First-principles data

monoclinic Sr<sub>4</sub>Sn<sub>2</sub>Bi<sub>5</sub>(100) slab (P2/m), t<sub>film</sub> = 16.0 Å by hybrid DFT (HSE06) → theoretical electronic band gap 0.00 eV
orthorhombic BaCa<sub>2</sub>Sn(001) slab (Cmcm), t<sub>film</sub> = 18.0 Å by hybrid DFT (HSE06) → theoretical electronic band gap 0.00 eV
PrSF (P4/nmm), (100) surface, 3.9 Å film by PBEsol+SOC → theoretical electronic band gap 0.00 eV; vs expt.: bulk PrSF (tetragonal, PbFCl type, P4/nmm): optical gap 2.6 eV (diffuse reflectance)
ZrRhAs (F-43m) by hybrid DFT (HSE06) → theoretical electronic band gap 1.80 eV
ordered CoGa<sub>0.5</sub>Al<sub>0.5</sub>, slab cut parallel to the (110) plane, ≈8 Å thick, Al → Mn substitution at the outermost Al sites by hybrid DFT (HSE06) → theoretical electronic band gap 0.00 eV
tetragonal AlSb (aluminium antimonide) (P4<sub>2</sub>/mnm), (100) face, t<sub>film</sub> = 11.2 Å by PBEsol+D3(BJ) → theoretical electronic band gap 0.37 eV; vs expt.: bulk AlSb (phase not stated): band gap 1.6 eV (indirect, conduction minimum at X)
monoclinic TlZnCl<sub>3</sub>(001) slab (C2/m), t<sub>film</sub> = 14.6 Å by DFT (r2SCAN) → theoretical electronic band gap 4.53 eV
α-PbO2-type GeO2 (Pbcn) by HISS → theoretical electronic band gap 5.64 eV; vs expt.: GeO2 (rutile, P42/mnm): band gap 4.6 eV (single crystal, spectroscopic ellipsometry)
monoclinic Sb<sub>5</sub>Se<sub>5</sub>S<sub>2</sub> (C2/m) by DFT-PBEsol → theoretical electronic band gap 0.00 eV
LaNi2GeN (Cmcm) by hybrid DFT (HSE06) → theoretical electronic band gap 0.00 eV
tetragonal Sc<sub>3</sub>Pd<sub>2</sub>Zn (P4/mmm) by HSEsol → theoretical electronic band gap 0.00 eV
Zr6IrCu5 (Cmmm), (010) surface, 6.8 Å film by hybrid DFT (HSE06) → theoretical electronic band gap 0.00 eV
Ti2TaZn (P4/mmm) by DFT-PBEsol → theoretical electronic band gap 0.00 eV
HfMo<sub>2</sub>Ga<sub>2</sub>, slab cut parallel to the (100) plane, film thickness ~10 Å, plane indexed on the ordered lattice, Al replacing the outermost Ga atoms by hybrid DFT (HSE06) → theoretical electronic band gap 0.00 eV
Pd8Ga6SnGe (R3) by SG4 → theoretical electronic band gap 0.00 eV
hexagonal ScZnIn(11-20) slab (P6<sub>3</sub>mc), t<sub>film</sub> = 6.7 Å by HISS → theoretical electronic band gap 0.00 eV
Nb2VMo (F-43m), (110) surface, 6.7 Å film by WC → theoretical electronic band gap 0.00 eV
orthorhombic Sc<sub>6</sub>IrAg<sub>5</sub>(010) slab (Cmmm), t<sub>film</sub> = 14.3 Å by DFT-PBEsol → theoretical electronic band gap 0.00 eV
triclinic HgTl<sub>4</sub>S<sub>2</sub>(100) slab (P-1), t<sub>film</sub> = 7.8 Å by DFT-PBEsol → theoretical electronic band gap 0.49 eV
MnBiO4 (I41/amd), (110) surface, 5.1 Å film by hybrid DFT (HSE06) → theoretical electronic band gap 1.63 eV
rhombohedral InAl<sub>3</sub>P<sub>2</sub>Sb<sub>2</sub>(11-20) slab (R3m), t<sub>film</sub> = 6.3 Å by N12-SX → theoretical electronic band gap 0.68 eV
trigonal K<sub>6</sub>O<sub>2</sub>Se(11-20) slab (P-31m), t<sub>film</sub> = 10.3 Å by HISS+SOC → theoretical electronic band gap 2.08 eV
tetragonal Zr<sub>5</sub>Ti<sub>4</sub>Ir<sub>4</sub>(101) slab (I4/m), t<sub>film</sub> = 7.9 Å by hybrid DFT (HSE06) → theoretical electronic band gap 0.00 eV
hexagonal BaGa<sub>2</sub>O<sub>4</sub> (barium gallate) (P6<sub>3</sub>22) by M08-SO → theoretical electronic band gap 6.96 eV